Calculated properties

At the HSEsol level, alpha-SnS (Pnma) (at 1 GPa) shows a calculated band gap of 1.15 eV. Experimentally, SnS (orthorhombic (GeS-type, Pnma)) at ambient pressure has a band gap of 1.16 eV (single crystal, 20 K, x-polarised optical absorption).